Comparing methods with experiment: volume

1T-SnSe2 (P-3m1). Calculations give 30.35 Å³/atom with GGA-PBE, 29.35 Å³/atom with PBE0, 27.02 Å³/atom with rVV10, 29.29 Å³/atom with HSE and 24.64 Å³/atom with LDA. Measurements give 25.64 Å³/atom (diffraction), 25.74 Å³/atom (diffraction) and 25.73 Å³/atom (diffraction).

NaB3H8 (Pmn21). Calculations give 8.01 Å³/atom with r2SCAN+rVV10. In the lab it is 8.70 Å³/atom (173 K, diffraction).

C10H8N2OS2 (P-1). Calculations give 10.48 Å³/atom with r2SCAN+rVV10. Measurements give 11.29 Å³/atom (293 K, diffraction).

C2H10Br2N4OS2 (P2/c). Calculations give 12.19 Å³/atom with r2SCAN+rVV10. Experiment gives 12.67 Å³/atom (130 K, diffraction).

C10H18Br2N4S2Sn (P-1). Calculations give 11.31 Å³/atom with r2SCAN+D3(BJ)-ATM, 11.47 Å³/atom with PET-OMat-S+D3(BJ) (machine-learned potential), 11.33 Å³/atom with PET-MAD-S 1.6+D3(BJ) (machine-learned potential), 11.22 Å³/atom with rVV10 and 12.02 Å³/atom with MACE-MPA-0+D3(BJ) (machine-learned potential). In the lab it is 11.75 Å³/atom (293 K, diffraction).

CeMgGa (P-62m). Calculations give 24.76 Å³/atom with r²SCAN. Measurements give 24.79 Å³/atom (diffraction).

CsBaAsS4 (Pnma). Calculations give 29.38 Å³/atom with r2SCAN+rVV10 and 30.5 Å³/atom with r²SCAN. Measurements give 29.52 Å³/atom (220 K, diffraction).

C5H8N4O4 (Cc). Calculations give 8.93 Å³/atom with r2SCAN+rVV10, 9.016 Å³/atom with r2SCAN+D3(BJ), 9.136 Å³/atom with rVV10, 9.271 Å³/atom with HSE06+D3(BJ) and 9.073 Å³/atom with optB88-vdW. In the lab it is 9.37 Å³/atom (100 K, diffraction).

HgNO3 (P21). Calculations give 15.44 Å³/atom with r²SCAN, 14.61 Å³/atom with r2SCAN+rVV10, 15.63 Å³/atom with rev-vdW-DF2 and 15.55 Å³/atom with HSE06+D3. In the lab it is 15.12 Å³/atom (diffraction).

C6H6ClNO2 (P21/c). Calculations give 10.21 Å³/atom with r2SCAN+rVV10. Experiment gives 11.17 Å³/atom (298 K, diffraction).

C8H10O5 (P21). Calculations give 8.24 Å³/atom with r2SCAN+rVV10. In the lab it is 8.77 Å³/atom (123 K, diffraction).

alpha-BaAl2Ge2. Calculations give 23.85 Å³/atom with r2SCAN+rVV10, 24.11 Å³/atom with r²SCAN and 24.5 Å³/atom with GGA-PBE. Experiment gives 23.98 Å³/atom (diffraction).

YbAu2In4 (P21/m). Calculations give 22.87 Å³/atom with r²SCAN and 22.43 Å³/atom with r2SCAN+rVV10. Experiment gives 22.67 Å³/atom (293 K, diffraction).

Cu2ZnSiS4 (Pmn21). Calculations give 17.54 Å³/atom with GGA-PBEsol, 18.29 Å³/atom with PBE0, 18.39 Å³/atom with GGA-PBE, 17.91 Å³/atom with r²SCAN and 18.33 Å³/atom with HSE. In the lab it is 18.26 Å³/atom (296 K, diffraction).

hexagonal Gd(OH)3. Calculations give 8.82 Å³/atom with r2SCAN+rVV10, 8.97 Å³/atom with r²SCAN, 9.207 Å³/atom with MACE-MPA-0 (machine-learned potential), 9.219 Å³/atom with GGA-PBE and 9.263 Å³/atom with CHGNet 0.3.0 (machine-learned potential). Experiment gives 9.00 Å³/atom (diffraction).

RbGd2CuS4 (Cmcm). Calculations give 23.96 Å³/atom with r²SCAN, 23.56 Å³/atom with r2SCAN+rVV10, 24.28 Å³/atom with GGA-PBE and 24.36 Å³/atom with PBE+U. Experiment gives 23.69 Å³/atom (153 K, diffraction).